[GGA-PBE] MnBi2S4, sheet: max. atomic spin moment m_s = 4.705 μ_B
[LDA] cubic perovskite caesium manganese fluoride (remark: not the ground state): max. atomic spin moment m_s = 4.905 μ_B; vs lab value: ordered moment 4.77 μB (for Mn, 10 K, neutron powder diffraction)